Computed values

Q: What does mBEEF give for Na2InRhCl6 (R3) (in the unit cell of Na2LiRhCl6)?
A: The magnetic moment is 0.20 μB per atom.

Q: What does HSE12s give for Mn3GaN (P4/mmm) (remark: not the ground state)?
A: The magnetic moment is 0.00 μB per atom.

Q: What does BLYP give for Mn3ZnC (Pm-3m) (-1.2% biaxial strain in the (110) plane)?
A: The magnetic moment is 1.41 μB per atom.
When unstrained Mn3ZnC (cubic perovskite, Pm-3m) is measured, the saturation moment per atom is 0.942 μB (ferromagnetic cubic phase, extrapolated from 231 K).

Q: What does LDA give for ScSbFe2O6 (R3) (remark: not the ground state)?
A: The magnetic moment is 0.80 μB per atom.

Q: What does GAM give for BaSr2NiS2O2 (P1)?
A: The magnetic moment is 0.25 μB per atom.

Task: estimate the PBEsol result for Ti2MnFeRu4 (I4/mmm).
Answer: magnetic moment 0.83 μB per atom

Task: estimate the PBEsol result for MnFe2Pt (R-3m) (in the unit cell of MnFe2Ni).
Answer: magnetic moment 0.14 μB per atom

Task: estimate the SCAN+rVV10 result for AuO2F6 (P-1) (external pressure of 2 GPa).
Answer: magnetic moment 0.11 μB per atom

Task: estimate the optB88-vdW+U result for thortveitite-type Co2As2O7 (external pressure of 5 GPa).
Answer: magnetic moment 0.55 μB per atom

Task: estimate the TPSS result for FeIr5 (Cmmm) (+2.4% strain applied along the [100] axis).
Answer: magnetic moment 0.00 μB per atom

Q: What does r2SCAN give for MnRuNiAl (F-43m) (+0.75% strain applied along the [001] axis)?
A: The magnetic moment is 1.02 μB per atom.

Q: What does SOGGA give for CuAu-I-type MnPd?
A: The magnetic moment is 0.00 μB per atom.

Task: estimate the PBEsol result for TaCo2Ga (Fm-3m).
Answer: magnetic moment 0.49 μB per atom

Q: What does MVS give for OsAlCl6 (R-3m) (in the unit cell of OsTlCl6)?
A: The magnetic moment is 0.13 μB per atom.

Q: What does r2SCAN give for CoNi2Fe3 (C2/m) (remark: doubtful: it relaxed to a cell whose proportions differ from the given one's by over 8%)?
A: The magnetic moment is 2.01 μB per atom.

Task: estimate the LDA result for UCdNAs (R-3m).
Answer: magnetic moment 0.24 μB per atom

Q: What does PBEsol+SOC give for GdAlO3 (R-3c)?
A: The magnetic moment is 1.39 μB per atom.

Q: What does HSE06 give for NiCu3 (C2/m)?
A: The magnetic moment is 0.19 μB per atom.

Q: What does MS1 give for NbMo2CrO6 (R3)?
A: The magnetic moment is 0.30 μB per atom.

Task: estimate the LDA result for NaCrTiS4 (Cm) (external pressure of 10 GPa).
Answer: magnetic moment 0.43 μB per atom

Q: What does LDA give for MnNiPtAl (F-43m)?
A: The magnetic moment is 1.00 μB per atom.

Q: What does vdW-DF2 give for wolframite-type NiWO4 (remark: not the ground state)?
A: The magnetic moment is 0.33 μB per atom.

Q: What does r2SCAN give for CoNi3Pd2 (P2/m)?
A: The magnetic moment is 0.83 μB per atom.

Q: What does r2SCAN give for CdAg2VS4 (I-4)?
A: The magnetic moment is 0.12 μB per atom.

Q: What does r2SCAN give for FeCN2 (R-3m) (in the unit cell of MnCN2)?
A: The magnetic moment is 0.00 μB per atom.

Q: What does SCAN give for Ni3Pd (I4/mmm) (in the unit cell of Pt3Pd)?
A: The magnetic moment is 0.77 μB per atom.
Experimentally, unstrained Ni0.75Pd0.25 (alloy, Fm-3m) has a saturation moment per atom of 0.59 μB.

Q: What does r2SCAN+rVV10 give for CoCuPt8 (Cmmm)?
A: The magnetic moment is 0.40 μB per atom.

Task: estimate the PBEsol result for Fe3PdP (Pm-3m).
Answer: magnetic moment 1.44 μB per atom

Task: estimate the PBEsol result for ZrTiVN3 (P312).
Answer: magnetic moment 0.22 μB per atom

Q: What does HSE12 give for RuCoAl (Cmcm) (+0.8% (001) biaxial strain)?
A: The magnetic moment is 0.96 μB per atom.

Q: What does r2SCAN give for NiSbO2 (C222_1) (+1% strain applied along the [100] axis)?
A: The magnetic moment is 0.26 μB per atom.

Q: What does MS2 give for Ru2Co3Ag (P4/mmm)?
A: The magnetic moment is 0.93 μB per atom.